Simulation summary

B1 SrTe, neutral Vac_Te defect, 32-atom cell, Te-rich / GGA-PBE / formation energy E_f 4.1 eV
MnP, film with its surfaces parallel to the (100) planes, about 8 Å thick, with Te for the outermost P / LDA (VWN) / calculated band gap 0.0 eV
In4TeSeS2 (space group Cm), 2D slab, 1 layer / SevenNet-l3i5+D3(BJ) (machine-learned potential) / formation energy per atom -0.4 eV atom⁻¹
B2 ScCd, (110) face, 12.3 Å film / PET-MAD-S 1.6 (machine-learned potential) / surface energy σ 1.2 J m-2
Sn2Ge2S3Te (space group Pm) / DFT-LDA / orientationally averaged effective hole mass (harmonic average) 0.349 m0
NaLuS2 (space group R-3m), (11-20) face, 3.8 Å film / HSE / calculated minimum direct band gap 4.144 eV
Hf3SSe4Te (space group P3m1), Sb_Te defect, 1 in 4 / r²SCAN / density of states within about 0.4 eV of the Fermi energy 0.153 states/eV per atom
InGaS3 (space group R3c), (11-20) face, 12.7 Å film / r²SCAN / ionization potential (IP) 6.9 eV
Heusler FeCo2Ge (space group Fm-3m), (110) face, 8.0 Å film / SevenNet-0 (machine-learned potential) / surface energy σ 1.7 J m-2
SiTe2 (space group I-42d), (110) face, 20.0 Å film / r²SCAN (remark: doubtful: it includes the strain energy of another functional's geometry) / surface energy σ 0.4 J m-2
Zn5S3Te2 (space group C2), (100) face, 8.9 Å film / GGA-PBE / calculated minimum direct band gap 1.444 eV
γ-GaSe (space group R3m), sheet, 1 layer / PBE+D3 / calculated band gap 2.1 eV [expt.: GaSe (R3m): band gap 3.5 eV (film, doped, 1 layer, 77 K, Scanning tunnelling spectroscopy)]
alpha-SnO, 2D slab, 1 layer / PBE+D3 / ionization potential (IP) 5.2 eV [expt.: SnO (P4/nmm): ionisation energy 4.65 eV (film, p-type, measured in air, photoelectron spectroscopy in air)]
GaAlO3 (space group R3m), 2D slab, 1 layer / MS2 (remark: doubtful) / ionization potential (IP) 8.6 eV
wurtzite InN / PBEsol+D3 / calculated band gap 0.0 eV [expt.: band gap 0.7 eV (wurtzite, 298 K, approximate)]
InGaPSb (space group R3m), Cd_Ga defect, 1 in 7 / r²SCAN / density of states within about 0.4 eV of the Fermi energy 0.133 states/eV per atom